According to MS-PBEl, orthorhombic zinc diphosphide (ZnP2) [Pna2_1, no. 33] has a calculated E_g^dir of 2.208 eV. In the lab, ZnP2 (P43212) shows a smallest direct gap of 2.46 eV (at an unstated temperature). At the HSE level, substitutional In on the Zn site (In_Zn) (6-fold site) in hexagonal TaZn2 [P6_3/mmc, no. 194] (1 out of 24) shows a ΔE_sub of 0.32 eV. At the TM level, orthorhombic VSnS3Se [Ima2, no. 46] (remark: doubtful: it includes the strain energy of another functional's geometry) shows an E_form of -0.64 eV per atom. According to DFT-LDA, substitutional Ru on the Ge site (Ru_Ge) in orthorhombic copper germanate [Pmma, no. 51] (25% Ru substitution) (remark: not the ground state; doubtful: it relaxed to a cell whose proportions differ from the given one's by over 8%) has a total spin magnetic moment of the cell of 0.372 μ_B and a largest on-site spin moment of 0.164 μ_B. At the GGA-PBEsol level, the (11-20) surface plane of trigonal ordered NaTaSe0.5S1.5 [P3m1, no. 156] (5.1 Å thick) shows a mean nearest-neighbour (NN) spacing of 2.521 Å, a film thickness measured between the outermost atomic centers of 4.078 Å and a minimum interatomic distance of 2.331 Å. According to HSE, the neutral Sr self-interstitial (Sr_i) in hexagonal SrPd3Au2 [P6/mmm, no. 191] (36-site supercell) has a DOS within ~0.4 eV of E_F of 0.277 states/eV per atom. According to PET-OMat-S (machine-learned potential), Ir4Pt2AlCo5 [I4/mmm] has an E_form of -0.13 eV per atom. At the GGA-PBEsol level, the (110) surface plane of tetragonal Ta8Ir [I4/mmm, no. 139] (20.5 Å thick) shows a surface energy σ of 2.92 J/m². According to HSE, monoclinic ordered In0.4Al0.6P0.8Sb0.2 [Cm, no. 8] has a calculated VBM–CBM gap of 1.77 eV. At the TASK level, the (11-20) surface plane of trigonal LiLuSTe [P3m1, no. 156] (10.2 Å thick) shows a calculated VBM–CBM gap of 3.06 eV. At the HSEsol level, the (100) surface plane of orthorhombic Fe2Pt3 [Fdd2, no. 43] (9.2 Å thick) shows a work function of 5.25 eV. According to r²SCAN, rhombohedral Zr4CuAu3AlGa3 [R3m, no. 160] has an E_form of -0.59 eV per atom.